DFT results

* InGa3Se2S2 (P3m1), Ge substituting for Ga (next to 1 Ga and 3 S), 8.33% Ge: PBE+D3(BJ) (remark: doubtful: the moment doesn't fit the electron count, so bands are partly filled on this k-mesh) total spin magnetic moment of the cell 0.739 μB, maximum spin magnetic moment on a single atom 0.092 μB
* LiGaS2 (P3m1, No. 156): PBE0@PBE calculated band-gap energy 2.41 eV; vs experiment: LiGaS2 (orthorhombic Pna21): band gap = 4.15 eV (single crystal, optical absorption)
* Sn3Ge5S3Se5 (Pm): LDA CBM effective mass 0.32 m_e
* ScGaAl2O6 (R3, No. 146), neutral hydrogen interstitial (H_i), 40-atom supercell: LDA total spin magnetic moment of the cell 1 μB, maximum spin magnetic moment on a single atom 0.289 μB
* ZrBeSi (P63/mmc, No. 194), (11-20) face, 3.7 Å thick film: PBEsol mean nearest-neighbor separation 2.340 Å, slab thickness between the outermost nuclei 2.009 Å, shortest interatomic distance d_min 2.204 Å
* SnGeSb2Te5 (Cm, No. 8), (0 1 0) face, 12.4 Å thick film: PBE surface energy per unit area 0.12 J m-2
* Al4AsSb3 (Cm, No. 8), neutral antimony-on-arsenic antisite (Sb_As), 32-atom host supercell, chemical potentials taken from the elemental phases: MACE-MPA-0 (machine-learned potential) ΔE_f 0.51 eV
* YP (Fm-3m), (001) surface, 11.2 Å film: PBE+SOC DOS near E_F (about ±0.2 eV) 0.083 states/eV per atom
* InScGa2O6 (R3, No. 146), aluminum incorporated on the scandium sublattice (Al_Sc), substitution level 1/4: AM05 calculated largest gap near E_F 2.854 eV, calculated E_LUMO − E_HOMO 2.854 eV
* TiSnO4 (Cmmm, No. 65), (0 1 0) face, 10.1 Å thick film: SCAN electron affinity (EA) 5.57 eV
* CdMg2HgSTe3 (Pmm2, No. 25): PBE ρ 4.951 g cm⁻³, mean nearest-neighbor separation 2.675 Å, a-axis length 4.549 Å, unit-cell parameter b 9.114 Å, c 6.282 Å, mean Hg–neighbor distance (4 nearest neighbors) 2.777 Å
* HfNbO4 (P-4m2, No. 115), neutral lithium interstitial (Li_i), 24-atom supercell: r²SCAN+rVV10 (remark: doubtful) DOS near E_F (about ±0.4 eV) 0.569 states/eV per atom
* TaW2 (Fmmm, No. 69), (0 0 1) face, 20.3 Å thick film: PBEsol mean nearest-neighbor separation 2.719 Å, slab thickness between the outermost nuclei 17.93 Å, shortest interatomic distance d_min 2.704 Å
* In2O3 (Pbcn): PBE a-axis length 8.086 Å, unit-cell parameter b 5.593 Å, c 5.685 Å, ρ 7.172 g cm⁻³, mean nearest-neighbor separation 2.171 Å, mean In–neighbor distance (6 nearest neighbors) 2.227 Å; vs experiment: a = 7.929, b = 5.482, c = 5.59 Å (powder, on the paper's own axes); In2O3 (Ia-3): density = 7.2 g/cm³
* MgZn3O4 (Pm-3m, No. 221): PBEsol max. Γ phonon freq. (computed cell) 474.6 cm^-1, ΔH_mix relative to MgO (Fm-3m) and ZnO (Fm-3m) -6.228 meV atom⁻¹
* VPt2, slab model of the (001) surface, with a thickness of about 13 Å: PBE a-axis length 2.743 Å, unit-cell parameter b 3.819 Å, mean nearest-neighbor separation 2.705 Å, thickness d from the bottommost to the topmost atom 11.09 Å
* AgCuAl (C2/m, No. 12): PBEsol volume 14.5 Å³/atom
* NiSi (Pmmn, No. 59): PBEsol ΔE_f -0.55 eV atom⁻¹; vs experiment: NiSi (Pnma): formation enthalpy = -20.5 kcal/mol (298 K)
* Lu2O3 (P-3m1, No. 164), (0001) face, 16.9 Å thick film: PBEsol (remark: doubtful) surface energy per unit area 0.93 J m-2
* MgCdGa4O8 (F-43m, No. 216): PBEsol (remark: doubtful) hole effective mass m_h* harmonically averaged over directions 3.069 m_e
* hexagonal Gd2O3, (0001) face, 11.7 Å thick film: r2SCAN total magnetic moment per atom 2.80 μB/atom
* Bi2Ti4O11 (C2/m), Si substituting for Bi, 1 in 4: PBE total spin magnetic moment of the cell 1 μB, maximum spin magnetic moment on a single atom 0.104 μB
* monoclinic Y2O3 (C2/m), (100) surface, 18.2 Å film: HSE06 calculated band-gap energy 4.82 eV; vs experiment: bulk Y2O3 (Ia-3): band gap = 5.6 eV (approximate value)
* CsPbBr3 (I4/mcm, No. 140), (1 0 0) face, 16.6 Å thick film: PBE electron affinity (EA) 3.64 eV